Compound  Symmetry  Case  Theory  Result  measured
Ba2ZrRuO6  P4/mmm  -  SevenNet-l3i5 (machine-learned potential)  formation enthalpy -2.5 eV atom⁻¹  -
alpha-quartz SiO2  P3221  at 1.5 GPa  DFT (LDA)  relative change in volume ΔV/V_0 -3.883 %  -
LuScO2Cl2  P4mm  -  optB88-vdW  theoretical electronic band gap 3.8 eV  -
InGaAl2N4  P-42m  +3% equibiaxial strain in (100)  HSE06@PBE  theoretical minimum vertical band gap 2.941 eV  -
Ag3CuIn8  C222  uniaxial strain ε = -1.6% along [100]  DFT-PBE  electronic density of states near the Fermi level (within about 0.4 eV) 0.402 states/eV per atom; tension-positive uniaxial stress -0.382 GPa  -
Fe3Co10Pt  P3m1  +2% biaxial strain in the (0001) plane, other dimensions held  EAM (force field)  strain energy 10.33 meV/atom; half-trace of the in-plane stress tensor (compression negative) 6.887 GPa  -
rubidium germanium tribromide  Pm-3m  pressurized to 2 GPa  PET-OMat-S (machine-learned potential)  polycrystalline longitudinal sound velocity 3.494 km s⁻¹; S-wave velocity of the polycrystalline material 1.847 km s⁻¹; Θ_D (elastic) 193.2 K  -
barium titanium trisulfide  P3m1  in the BaHfS3 lattice  DFT-PBEsol  average nearest-neighbour interatomic distance 2.603 Å; average Ti-site bond length (7 nearest neighbors) 2.644 Å  -
anti-CdCl2-type dicesium oxide  R-3m  +2.4% equibiaxial strain in (0001)  r2SCAN+D3(BJ)  theoretical minimum vertical band gap 2.123 eV  unstrained Cs2O (R-3m): smallest direct gap = 2.2 eV (powder, 4.2 K, optical absorption)
C11b NbSi2  I4/mmm  -  MACE-MPA-0 (machine-learned potential)  incompressibility 167 GPa  NbSi2 (P6222): bulk modulus = 191.5 GPa (single crystal, resonant ultrasound spectroscopy)
fcc titanium  -  -  DFT-r2SCAN  incompressibility 114 GPa  Ti (P63/mmc): bulk modulus = 105.1 GPa (300 K)
3C-gallium monophosphide  -  -  DFT (LDA)  incompressibility 90 GPa  bulk modulus = 91.43 GPa
Ag4InBi  P-6m2  -  MACE-MPA-0 (machine-learned potential)  min. optical phonon freq. at Γ (imag. as negative) -27.48 1/cm  -
CdZnSe2  R3m  -  DFT-PBEsol  min. optical phonon freq. at Γ (imag. as negative) 39.95 1/cm  -
SnPt2S3Se3  P3m1  +1.5% uniaxial deformation along [11-20], cell otherwise fixed  r2SCAN+D3(BJ)  average nearest-neighbour interatomic distance 2.509 Å; shortest Sn–neighbor distance in the first coordination shell 2.665 Å; distance from Sn to its farthest first-shell neighbor 2.683 Å  -
GeSi3C3Sn  Cm  +3% uniaxial strain along [100]  PET-MAD-S 1.6+D3(BJ) (machine-learned potential)  strain energy 9.391 meV/atom; tension-positive uniaxial stress 7.235 GPa  -
InBAsSb  R3m  -  DFT-r2SCAN  mean carrier speed at the Fermi energy 10.05 10⁵ m/s  -
Cd2BiTaO6  R-3  -1% equibiaxial strain in (0001)  HSE06@PBE  theoretical electronic band gap 3.2 eV  -
In6P5As  Cm  -  DFT-r2SCAN  cell volume per atom 26 Å3/atom  -
Al5NAs4  R3m  -  PBEsol+D3(BJ)  formation enthalpy -0.4 eV atom⁻¹  -
Au4In  P-6m2  -  PBE+D4  electronic density of states near the Fermi level (within about 0.2 eV) 0.281 states/eV per atom  -
CuO  P42/mmc  +2% biaxial strain in the (001) plane  MACE-MPA-0 (machine-learned potential)  cell volume per atom 11 Å3/atom  unstrained CuO (C2/c): volume = 10.13 Å³/atom (diffraction)
AlPN2  P-6m2  in the AlBN2 lattice  DFT (LDA)  electronic density of states near the Fermi level (within about 0.2 eV) 0.320 states/eV per atom; mean carrier speed at the Fermi energy 6.975 10⁵ m/s  -
Ga4TeSe3  P3m1  +1% uniaxial strain along [0001], other dimensions held  r2SCAN+D3(BJ)  electron effective mass 0.13 m0  -